Calculated properties

Compound & Space group & System & Functional & Remark & Result & expt. \\
\hline
Ti$_{2}$AlC MAX phase & P6$_{3}$/mmc & - & BEEF-vdW & - & net magnetization 0.00 μ_B/atom & - \\
berthierite (FeSb$_{2}$S$_{4}$) & Pnma & - & AM05 & - & longitudinal sound speed 4.27 km s⁻¹; transverse sound velocity v$_{t}$ 2.42 km s⁻¹; Debye temperature T$_{D}$ 297 K & Debye temperature = 247 K (orthorhombic berthierite, ceramic, calorimetric, heat capacity below 6 K) \\
1T-hafnium ditelluride & P$\bar{3}$m1 & - & vdW-DF2 & - & ΔE$_{f}$ -0.81 eV per atom & - \\
huntite-type yttrium aluminum borate & - & - & r²SCAN+rVV10 & - & longitudinal sound speed 9.38 km s⁻¹; transverse sound velocity v$_{t}$ 4.93 km s⁻¹; Debye temperature T$_{D}$ 781 K & Debye temperature = 820 K (calorimetric, approximate, from specific heat at 1.5-25 K) \\
Heusler Ni$_{2}$MnSn & Fm$\bar{3}$m & - & HSE06+D3 & - & spin contribution to the Ni magnetic moment 0.28 Bohr magnetons; spin contribution to the Mn magnetic moment 4.09 Bohr magnetons & - \\
cubic Laves phase lanthanum dialuminide & Fd$\bar{3}$m & - & vdW-DF2 & - & a-axis length 8.277 Å & a = 8.125 Å (C15) \\
MoSi2-type OsAl$_{2}$ & - & - & HSE06, corrected for spin-orbit coupling & - & ΔE$_{f}$ -0.70 eV per atom & - \\
tetragonal CsPb$_{2}$Br$_{5}$ & - & - & vdW-DF2 & - & ΔE$_{f}$ -1.27 eV per atom & - \\
K & Im-3m & - & BEEF-vdW & - & elastic constant C$_{33}$ 4.2 GPa; elastic constant C$_{44}$ 2.6 GPa; elastic constant C$_{66}$ 2.6 GPa & C44 = 1.88 GPa (single crystal, 298 K, adiabatic) \\
Laves phase RbBi$_{2}$ & - & - & HSE06 hybrid DFT & - & Debye temperature T$_{D}$ 114 K & Debye temperature = 127 K (single crystal, calorimetric, low-temperature specific heat) \\
galenobismutite (PbBi$_{2}$S$_{4}$) & - & - & BEEF-vdW & it relaxed far from the starting structure & bulk modulus 30 GPa & bulk modulus = 43.9 GPa (galenobismutite, single crystal, single-crystal X-ray diffraction) \\
FeBr2 & P-3m1 & on the r2SCAN+U+rVV10 structure & HSE06 hybrid DFT & on the structure from r²SCAN+U+rVV10, of the electrons alone, at long wavelengths & refractive index (RI) 1.98; birefringence 0.225 & - \\